First-principles data

compound	symmetry	case	method	remark	conduction band minimum below the vacuum level [eV]	expt.
KAuS(100) slab	Cmcm	6.3-Å-thick slab	r²SCAN	-	2.2	-
Mg2SnSiN4	I-4	(100) surface, 11.8 Å film	PBEsol	-	5.1	-
GaTe	-	2D sheet	HSE03	-	3.6	-
SnPtS₂Se₂	Pm	2D sheet, 2 monolayers	PBE+D3(BJ)	doubtful	5.1	-
Si-XII(101̄1) slab	-	5.8 Å film with H-terminated surfaces	PBEsol	-	3.6	-
GeP	C2/m	2D sheet, 1L	LDA	-	4.2	-
Sn₂Pt₂S₃Se₅	-	2D sheet	PBE	doubtful	4.5	-
cotunnite-type BaCl₂(010) slab	-	9.4-Å-thick slab	PBE	-	1.8	-
BAs	P63/mmc	sheet, 1 layer	r²SCAN+rVV10	-	4.1	-
In₂GaP₃(100) slab	I4̄m2	6.1-Å-thick slab	LDA	-	5.0	-
CsNC	Amm2	(010) surface, 17.2 Å film	r²SCAN	-	1.2	-
GeSb2Se4	R3m	sheet, 1 layer	optB86b-vdW	doubtful	4.9	-
tetragonal ZrO₂(100) slab	-	10.8-Å-thick slab	LDA	-	2.7	ZrO2 (phase not stated): electron affinity 2.4 eV
wurtzite GaN(101̄0) slab	-	8.4-Å-thick slab	PBE0@PBE	-	3.6	electron affinity 4.06 eV ((10-10) face, scanning tunnelling spectroscopy in vacuum)
Al₆As₅P(010) slab	Cm	18.1-Å-thick slab	HSE06@PBE	-	4.1	-
Si3N4	-	(0001) film, about 7 Å thick, with As for the outermost N	PBEsol	-	4.2	-